[Boltzmann equation in r²SCAN] chalcopyrite BeSiN2 [I-42d], temperature: 300, grain: 20: mean lattice thermal conductivity at 300 K by the Boltzmann equation in r2SCAN = 179.46 W/(m K), lattice thermal conductivity in its worst direction at 300 K by the Boltzmann equation in r2SCAN = 166.64 W/(m K), ratio of the best direction's lattice thermal conductivity to the worst's at 300 K by the Boltzmann equation in r2SCAN = 1.23, mean width of the phonons, as a share of their frequency, at 300 K by the Boltzmann equation in r2SCAN = 0.15 %, share of the lattice thermal conductivity that is tunnelling between modes at 300 K by the Boltzmann equation in r2SCAN = 0.35 %, mean lattice thermal conductivity in r2SCAN at 300 K in grains of 20 nm = 26.5 W/(m K)
[Boltzmann equation in r²SCAN] CoMnSe2 [I-42d], temperature: 300 (remark: without scattering by spins): mean lattice thermal conductivity at 300 K by the Boltzmann equation in r2SCAN = 12.33 W/(m K), lattice thermal conductivity in its worst direction at 300 K by the Boltzmann equation in r2SCAN = 12.11 W/(m K), ratio of the best direction's lattice thermal conductivity to the worst's at 300 K by the Boltzmann equation in r2SCAN = 1.06
[Boltzmann equation in r²SCAN+rVV10] cubic Cs2TlAsTe3 [P2_13], temperature: 300: mean lattice thermal conductivity at 300 K by the Boltzmann equation in r2SCAN = 0.21 W/(m K), lattice thermal conductivity in its worst direction at 300 K by the Boltzmann equation in r2SCAN = 0.21 W/(m K), ratio of the best direction's lattice thermal conductivity to the worst's at 300 K by the Boltzmann equation in r2SCAN = 1.00, mean width of the phonons, as a share of their frequency, in r2SCAN with dispersion forces at 300 K = 6.4 %, share of the lattice thermal conductivity that is tunnelling between modes in r2SCAN with dispersion forces at 300 K = 57 %
[Boltzmann equation in r²SCAN+rVV10] tetragonal Tl2CdSiTe4 [I-42m], temperature: 300: mean lattice thermal conductivity at 300 K by the Boltzmann equation in r2SCAN = 0.39 W/(m K), lattice thermal conductivity in its worst direction at 300 K by the Boltzmann equation in r2SCAN = 0.25 W/(m K), ratio of the best direction's lattice thermal conductivity to the worst's at 300 K by the Boltzmann equation in r2SCAN = 2.63, mean width of the phonons, as a share of their frequency, in r2SCAN with dispersion forces at 300 K = 6.6 %, share of the lattice thermal conductivity that is tunnelling between modes in r2SCAN with dispersion forces at 300 K = 20 %
[Boltzmann equation in r²SCAN] rhombohedral ZnGaON [R3m], temperature: 300, grain: 20: mean lattice thermal conductivity at 300 K by the Boltzmann equation in r2SCAN = 59.08 W/(m K), lattice thermal conductivity in its worst direction at 300 K by the Boltzmann equation in r2SCAN = 55.67 W/(m K), ratio of the best direction's lattice thermal conductivity to the worst's at 300 K by the Boltzmann equation in r2SCAN = 1.09, mean width of the phonons, as a share of their frequency, at 300 K by the Boltzmann equation in r2SCAN = 0.77 %, share of the lattice thermal conductivity that is tunnelling between modes at 300 K by the Boltzmann equation in r2SCAN = 0.38 %, mean lattice thermal conductivity in r2SCAN at 300 K in grains of 20 nm = 11.2 W/(m K)
[Boltzmann equation in r²SCAN] tetragonal Tl2Ca2Pb2Mg3Ge4Se16 [I-42d], temperature: 300: mean lattice thermal conductivity at 300 K by the Boltzmann equation in r2SCAN = 0.32 W/(m K), lattice thermal conductivity in its worst direction at 300 K by the Boltzmann equation in r2SCAN = 0.31 W/(m K), ratio of the best direction's lattice thermal conductivity to the worst's at 300 K by the Boltzmann equation in r2SCAN = 1.05, mean width of the phonons, as a share of their frequency, in r2SCAN at 300 K = 6.0 %, share of the lattice thermal conductivity that is tunnelling between modes in r2SCAN at 300 K = 67 %
[Boltzmann equation in r²SCAN+rVV10] orthorhombic PdPS [Pbcn], temperature: 300: mean lattice thermal conductivity at 300 K by the Boltzmann equation in r2SCAN = 22.96 W/(m K), lattice thermal conductivity in r2SCAN with dispersion forces at 300 K in the worst direction = 3.64 W/(m K), ratio of the best direction's lattice thermal conductivity to the worst's at 300 K by the Boltzmann equation in r2SCAN = 9.71, mean width of the phonons, as a share of their frequency, in r2SCAN with dispersion forces at 300 K = 0.6 %, share of the lattice thermal conductivity that is tunnelling between modes at 300 K by the Boltzmann equation in r2SCAN = 0.33 %
[Boltzmann equation in r²SCAN] zinc-blende CdSe [F-43m], temperature: 300, grain: 50: mean lattice thermal conductivity at 300 K by the Boltzmann equation in r2SCAN = 8.25 W/(m K), lattice thermal conductivity in its worst direction at 300 K by the Boltzmann equation in r2SCAN = 8.25 W/(m K), ratio of the best direction's lattice thermal conductivity to the worst's at 300 K by the Boltzmann equation in r2SCAN = 1.00, mean width of the phonons, as a share of their frequency, at 300 K by the Boltzmann equation in r2SCAN = 2.77 %, share of the lattice thermal conductivity that is tunnelling between modes at 300 K by the Boltzmann equation in r2SCAN = 1.76 %, mean lattice thermal conductivity in r2SCAN at 300 K in grains of 50 nm = 2.5 W/(m K) [expt.: CdSe (P63mc): thermal conductivity = 4.53 W/(m K) (295 K)]
[Boltzmann equation in r²SCAN+rVV10] AlSi2P [R3m], temperature: 300, grain: 20: mean lattice thermal conductivity at 300 K by the Boltzmann equation in r2SCAN = 95.19 W/(m K), lattice thermal conductivity in its worst direction at 300 K by the Boltzmann equation in r2SCAN = 88.66 W/(m K), ratio of the best direction's lattice thermal conductivity to the worst's at 300 K by the Boltzmann equation in r2SCAN = 1.11, mean width of the phonons, as a share of their frequency, at 300 K by the Boltzmann equation in r2SCAN = 0.32 %, share of the lattice thermal conductivity that is tunnelling between modes at 300 K by the Boltzmann equation in r2SCAN = 0.14 %, mean lattice thermal conductivity in r2SCAN with dispersion forces at 300 K in grains of 20 nm = 13.41 W/(m K)
[Boltzmann equation in r²SCAN] monoclinic Ru2GeSi [P2_1], temperature: 300: mean lattice thermal conductivity at 300 K by the Boltzmann equation in r2SCAN = 10.90 W/(m K), lattice thermal conductivity in its worst direction at 300 K by the Boltzmann equation in r2SCAN = 10.47 W/(m K), ratio of the best direction's lattice thermal conductivity to the worst's at 300 K by the Boltzmann equation in r2SCAN = 1.07, mean width of the phonons, as a share of their frequency, at 300 K by the Boltzmann equation in r2SCAN = 0.70 %, share of the lattice thermal conductivity that is tunnelling between modes at 300 K by the Boltzmann equation in r2SCAN = 1.00 %
[Boltzmann equation in r²SCAN] hexagonal Na2TaNbO4 [P-6m2], temperature: 300: mean lattice thermal conductivity at 300 K by the Boltzmann equation in r2SCAN = 32.26 W/(m K), mean width of the phonons, as a share of their frequency, in r2SCAN at 300 K = 0.9 %, share of the lattice thermal conductivity that is tunnelling between modes at 300 K by the Boltzmann equation in r2SCAN = 1.00 %
[Boltzmann equation in r²SCAN] trigonal CaAs2O6 [P-31m], temperature: 300: mean lattice thermal conductivity at 300 K by the Boltzmann equation in r2SCAN = 17.04 W/(m K), lattice thermal conductivity in its worst direction at 300 K by the Boltzmann equation in r2SCAN = 7.78 W/(m K), ratio of the best direction's lattice thermal conductivity to the worst's at 300 K by the Boltzmann equation in r2SCAN = 2.78, mean width of the phonons, as a share of their frequency, at 300 K by the Boltzmann equation in r2SCAN = 0.85 %, share of the lattice thermal conductivity that is tunnelling between modes at 300 K by the Boltzmann equation in r2SCAN = 1.92 %